1. CrVS4 in P-6m2, neutral Cr-on-V antisite, 24-atom cell, from the pure elements: SevenNet-l3i5 (machine-learned potential) (remark: doubtful: it includes the strain energy of another functional's geometry) defect formation energy 0.5 eV
2. CMo2NTi2 in I-4m2, neutral vacancy on the molybdenum sublattice, supercell size: 30 atoms: DFT-PBEsol mean radial displacement of the defect's first coordination shell (positive outward) -0.004 Å, maximum host-atom displacement 0.084 Å
3. Na5Cl4Br in C2/m, Li substituting for Na (site 3 of 3), 1 in 15: DFT-PBEsol (remark: doubtful: it relaxed to a cell whose proportions differ from the given one's by over 8%) substitutional energy 0.1 eV
4. CGeSi2 in P3m1, (11-20)-oriented surface, 7.0 Å thick: DFT-PBEsol electron affinity (EA) 4.4 eV
5. HfO3Sn in R-3, 2D slab, 2 monolayers: r2SCAN+rVV10 directionally averaged hole effective mass (harmonic mean) 0.745 m_0
6. SiO2, (100) film, about 13 Å thick, with S for the outermost O: DFT-PBE valence band maximum below the vacuum level 4.4 eV
7. CNNb2 in Pmm2, neutral vacancy on the niobium sublattice (next to 4 C and 2 N), supercell size: 32 atoms: DFT-PBE mean density of states in a window of roughly ±0.4 eV centred on EF 0.465 states/eV per atom
8. Cr3Si-type AlNb3: PET-OMat-S (machine-learned potential) K0 144 GPa; vs lab value: bulk modulus = 177 GPa (powder)
9. InTe in R3m: PBE+D3(BJ) calculated widest gap in the density of states around EF 0.225 eV, calculated occupied-unoccupied gap 0.225 eV; vs lab value: InTe (tetragonal TlSe-type, I4/mcm): band gap = 0.4 eV (77 K, scanning tunnelling spectroscopy)
10. CoMn2O3 in Immm, (001)-oriented surface, 4.5 Å thick: DFT-PBEsol surface energy 1.5 J m⁻²
11. CoF6Ti in Fm-3m, neutral vacancy on the cobalt sublattice, supercell size: 32 atoms: DFT-r2SCAN (remark: not the ground state) mean radial displacement of the defect's first coordination shell (positive outward) 0.104 Å, maximum host-atom displacement 0.104 Å
12. ordered Ge1.5Si1.5N4 in R3, neutral vacancy on the nitrogen sublattice (next to 2 Ge and 1 Si), supercell size: 28 atoms: DFT-PBE mean radial displacement of the defect's first coordination shell (positive outward) -0.092 Å, maximum host-atom displacement 0.276 Å
13. Fe2MnNi3 in P2/m, (001)-oriented surface, 18.2 Å thick: DFT-PBE work function φ 4.6 eV
14. BaHf2O6Sr in I-42m: DFT-PBEsol ΔHf -3.5 eV/atom
15. M'-type O4TaY, (010)-oriented surface, 16.3 Å thick: HSE06@PBE valence band maximum below the vacuum level 8.8 eV
16. AlN in F-43m, (110)-oriented surface, 6.2 Å thick: PBE+D3 valence band maximum below the vacuum level 5.8 eV; vs lab value: AlN (P63mc): ionisation energy = 9.5 eV (air-exposed epitaxial film, unchanged after sputter and anneal, synchrotron ARUPS)
17. SnSiGe2 in P-4m2, Ga substituting for Si, 25% Ga: DFT-PBE lattice constant a 4.177 Å, unit-cell edge length c 5.959 Å, average bond length at the dopant site (4 nearest neighbors) 2.494 Å, change in cell volume per atom 1.132 %
18. ordered WSe1.75S0.25 in R3m: HSE06@PBE calculated minimum vertical band gap 1.849 eV
19. 4H-SnS2 in P63mc, sheet, 1 layer: r2SCAN+D3(BJ) electron affinity (EA) 5.2 eV; vs lab value: SnS2 (P-3m1): electron affinity = 4.16 eV (single crystal, 300 K, slight surface contamination, possible band bending, XPS and IPES)
20. tetragonal Si2W: DFT-PBEsol mean atomic volume 13 A^3/atom; vs lab value: volume = 13.48 Å³/atom (diffraction)
21. CuAl2-type FeGe2, (101)-oriented surface, 7.5 Å thick: DFT-PBEsol (remark: not the ground state) mean density of states in a window of roughly ±0.2 eV centred on EF 0.603 states/eV per atom, spin polarization ratio near the Fermi energy -36.38 %, maximum atom-resolved spin moment 1.445 μB
22. As2Ni2Sr in I4/mmm, phosphorus at the arsenic position, (001) biaxial strain ε∥ = +3% (ordered-cell indexing), 25% P: WC mean density of states in a window of roughly ±0.4 eV centred on EF 0.544 states/eV per atom
23. 3C-CSi, neutral helium interstitial, supercell size: 54 atoms: DFT-r2SCAN calculated widest gap in the density of states around EF 1.895 eV, calculated occupied-unoccupied gap 1.895 eV; vs lab value: undoped CSi (3C, F-43m): band gap = 2.36 eV (298 K)
24. N2VW in Pmm2, titanium at the vanadium position, 1 out of 8: PET-OMat-S (machine-learned potential) substitutional energy -1.1 eV
25. ordered Si0.5Ge0.5 in P-6m2, (0001)-oriented surface, H-passivated thin film, t = 19.4 Å: HSE06@PBE calculated minimum vertical band gap 1.287 eV
26. C2InV in R3m, phosphorus at the carbon position (next to 1 In and 3 V), x_P = 25%: DFT-PBEsol lattice constant a 3.526 Å, unit-cell edge length c 17.26 Å, average bond length at the dopant site (4 nearest neighbors) 2.383 Å, change in cell volume per atom 13.57 %
27. Ga2Ge2O7 in C2/c: DFT-PBE ΔHf -1.7 eV/atom
28. CsTlI2 in P-3m1, (10-10) surface, 9.0 Å film: HSE06@PBE calculated E_gap 3.7 eV
29. AlBP2 in P-4m2: DFT-PBEsol (remark: doubtful: the cell and its end members may not have kept one structure) ΔH_mix relative to BP (F-43m) and AlP (F-43m) 259.9 meV per atom
30. NaPt3B in P6/mmm: DFT-r2SCAN mean density of states in a window of roughly ±0.4 eV centred on EF 0.270 states/eV per atom
31. GaAlSb2 in Cm, (010) surface, 8.3 Å film: DFT-PBEsol work function φ 4.6 eV
32. HfSSe in P2_1/m, 2D slab, 1-layer-thick film: PBE+D3(BJ) energy of cleavage 0.4 J m⁻²